1. Co<sub>3</sub>Ni in P4/mmm, no. 123: HSE06 magnetic moment per atom 1.61 Bohr magnetons per atom
2. AgLaO<sub>3</sub> in Ama2, no. 40: PBEsol median optical transition energy 3.836 eV
3. rutile GeO<sub>2</sub> in P4<sub>2</sub>/mnm, no. 136: rigid-ion Morse (force field) B<sub>0</sub> 281 GPa [experiment: bulk modulus = 265 GPa (rutile)]
4. Co<sub>8</sub>Lu<sub>2</sub>NbV in P-4m2, no. 115, SL with (m, n) = (1, 1): MACE-MPA-0 (machine-learned potential) G<sub>Hill</sub> 25.22 GPa, E<sub>Hill</sub> 70.62 GPa, isotropic Poisson ratio (VRH) 0.400, v<sub>L</sub> (polycrystal) 3.936 km/s, v<sub>t</sub> (polycrystal) 1.606 km/s, elastic-constant Debye temperature T<sub>D</sub> 226.4 K
5. Fe<sub>4</sub>GaIn in P-3m1, no. 164, SL with (m, n) = (2, 2): HSE06 magnetic moment per atom 1.76 Bohr magnetons per atom
6. AuFS in C2/m, no. 12: r²SCAN+D3(BJ) mean nearest-neighbour (NN) distance of gold for a coordination number of 3 2.303 Å
7. Cs2Au2TeSe in Amm2, 1 + 1 superlattice: PBEsol formation energy -0.67 eV atom⁻¹
8. GeLu in Cmcm, no. 63: N12 density of states within about 0.4 eV of the Fermi energy 0.433 states/eV per atom
9. AlCoMn<sub>2</sub>Sc<sub>2</sub> in C2/m, no. 12: rMS-RPBEl density of states within about 0.4 eV of the Fermi energy 0.816 states/eV per atom, spin polarization ratio near the Fermi energy -5.88 %, maximum site-projected spin moment 1.099 μ_B
10. CuP<sub>2</sub>Zr<sub>2</sub> in P6<sub>3</sub>/mmc, no. 194: HSE06 V/N 16.3 Å³/atom
11. rutile-type Br<sub>2</sub>Ca: WC V/N 33.1 Å³/atom [experiment: Br2Ca (Pnnm): volume = 32.74 Å³/atom (diffraction)]
12. RhSSb in P2<sub>1</sub>3, no. 198: rSCAN (remark: doubtful: it includes the strain energy of another functional's geometry) formation energy -0.66 eV atom⁻¹